DFT results

La2Pt3Ge in Pmm2 by DFT (r2SCAN) => electrons per atom (filled shells, Ge 4s) 1.4, band centre from the Fermi level (filled shells, Ge 4s) -9.07 eV, electrons per atom (filled shells, Ge 4p) 2.8, band centre from the Fermi level (filled shells, Ge 4p) -3.12 eV
monoclinic Ag₂Mo₂O₇ in P2₁/c by DFT (r2SCAN) => volume 13.5 Å³ per atom; vs experiment: Ag2Mo2O7 (P-1): volume 13.37 Å³/atom (diffraction)
La-Zn-Sn compound La₁₂ZnSn₃ in P4/mmm by DFT (r2SCAN) => magnetisation 0.046 T, spin polarisation at Fermi level 2 %
Ca2AuIn7 in P-4m2 by DFT (r2SCAN) => reflectance (450 nm) 69 %, reflectance (550 nm) 65 %, reflectance (633 nm) 63 %, reflectance (650 nm) 63 %